compound & space group & system & theory & remark & result & experiment \\
\hline
ordered InP$_{0.25}$As$_{0.75}$ & No. 31 & neutral arsenic vacancy (site 1 of 3), 32-atom cell, chemical potentials of the pure elements & HSE06 hybrid DFT & doubtful: it includes the strain energy of another functional's geometry & E$_{f}$ 3.02 eV & - \\
HfRh4Ga3 & P4/mmm & neutral Rh-on-Ga antisite (site 1 of 3), 32-atom cell, from the pure elements & DFT (PBEsol) & - & E$_{f}$ 2.14 eV & - \\
TlCsTe(11$\bar{2}$0) surface & No. 156 & thickness t = 7.5 Å & HSE06 hybrid DFT & - & calculated minimum vertical band gap 1.721 eV & - \\
Fe3CoPtNi3 & Fmmm & neutral Fe-on-Ni antisite (site 3 of 3), 32-atom cell & DFT (PBEsol) & - & mean radial displacement of the defect's first coordination shell (positive outward) 0.007 Å; greatest distance moved by any host atom 0.014 Å & - \\
Ag$_{3}$PSe$_{4}$ & No. 31 & substitutional copper impurity at the phosphorus site, substitution level 1/4 & HSE06 hybrid DFT & - & calculated largest gap near E$_{F}$ 1.042 eV; calculated energy gap between occupied and unoccupied states 0.000 eV & - \\
MnBiO4 & Cmmm & Cd substituting for Mn, 1 in 4 & r2SCAN meta-GGA & - & a-axis length 6.760 Å; b 6.647 Å; unit-cell edge length c 3.272 Å; mean distance between the dopant and its 6 nearest neighbours 2.221 Å; relative change in volume per atom 2.406 % & - \\
Hg$_{3}$Y(10$\bar{1}$0) surface & No. 194 & thickness t = 11.3 Å & TM & - & WF 3.62 eV & - \\
ReVMo$_{2}$Te$_{8}$ & No. 44 & - & r²SCAN+rVV10 & - & atomic volume 25.6 Å^3/atom & - \\
CrTiN & No. 129 & - & HSE06 hybrid DFT & - & DOS within ~0.2 eV of E$_{F}$ 0.436 states/eV per atom & - \\
Co$_{5}$Ta$_{4}$ & - & thin film exposing the (100) face, roughly 12 Å in thickness, corresponding to a {110} face of the cubic parent & DFT (PBEsol) & - & WF 4.10 eV & - \\
CsGeBrI$_{2}$ & No. 1 & neutral cesium vacancy, 30-atom supercell & DFT (PBEsol) & - & mean radial displacement of the defect's first coordination shell (positive outward) 0.050 Å; greatest distance moved by any host atom 0.254 Å & - \\
Heusler Fe$_{2}$MnSi & - & substitutional indium impurity at the iron site, with 25% indium & DFT (PBEsol) & - & DOS within ~0.4 eV of E$_{F}$ 0.970 states/eV per atom; spin polarisation in the vicinity of the Fermi level 14.83 %; cell spin magnetic moment 6.042 Bohr magnetons; maximum local spin moment 2.760 Bohr magnetons & - \\
In2Ga4As3Sb3 & P31m & (10-10) surface, 19.1 Å film & PET-OMat-S+D3(BJ) (machine-learned potential) & - & surface formation energy 0.61 J m⁻² & - \\
RuBa$_{3}$NaO$_{6}$ & No. 167 & - & DD-RSH-CAM & not the ground state & calculated largest gap near E$_{F}$ 3.975 eV; calculated energy gap between occupied and unoccupied states 3.975 eV; maximum local spin moment 2.049 Bohr magnetons & - \\
chalcopyrite ZnGeAs2 & I-42d & Se substituting for Zn, 1 in 16 & DD-RSH-CAM & - & calculated largest gap near E$_{F}$ 0.888 eV; calculated energy gap between occupied and unoccupied states 0.888 eV & undoped ZnGeAs2 (I-42d): band gap 1.15 eV \\
Zr$_{2}$YN$_{3}$(10$\bar{1}$0) surface & No. 164 & thickness t = 14.2 Å & r2SCAN meta-GGA & - & DOS within ~0.2 eV of E$_{F}$ 0.339 states/eV per atom & - \\
WNb$_{2}$Si$_{3}$C$_{6}$ & No. 156 & - & HSE06 hybrid DFT & - & DOS within ~0.4 eV of E$_{F}$ 0.204 states/eV per atom & - \\
ordered Hf$_{0.5}$Zr$_{0.5}$B$_{2}$ & No. 191 & - & r2SCAN meta-GGA & - & DOS within ~0.4 eV of E$_{F}$ 0.089 states/eV per atom & - \\
Cu3PSe4 & I-42m & Sn substituting for P, 1 in 5 & HSE06 hybrid DFT & - & calculated largest gap near E$_{F}$ 0.812 eV; calculated energy gap between occupied and unoccupied states 0.000 eV & Cu3PSe4 (Pmn21): optical gap 1.4 eV (at room temperature, by diffuse reflectance, on a powder) \\
Ga2Al5P4As3 & R3m & Si substituting for P (site 3 of 4), 1 in 16 & DFT (PBEsol) & doubtful: the moment doesn't fit the electron count, so bands are partly filled on this k-mesh & cell spin magnetic moment 0.556 Bohr magnetons; maximum local spin moment 0.097 Bohr magnetons & - \\
Al$_{4}$FeLa(0 0 1) surface & No. 51 & thickness t = 13.8 Å & r2SCAN meta-GGA & - & average nearest-neighbor distance ⟨d$_{NN}$⟩ 2.558 Å; height difference between the highest and lowest nuclei in the film 12.21 Å; shortest interatomic distance 2.305 Å & - \\
ordered Mg$_{0.5}$Cd$_{0.5}$S & No. 33 & - & SCAN & doubtful: it includes the strain energy of another functional's geometry & heat of formation -1.23 eV/atom & - \\
Zn$_{6}$NbTi$_{5}$ & No. 71 & - & HSEsol & - & DOS within ~0.4 eV of E$_{F}$ 0.403 states/eV per atom; spin polarisation in the vicinity of the Fermi level 12.42 %; maximum local spin moment 0.867 Bohr magnetons & - \\
Pt$_{2}$CoHf(1 0 0) surface & No. 139 & thickness t = 3.9 Å & r2SCAN meta-GGA & doubtful & total magnetic moment per atom 0.35 μB per atom & - \\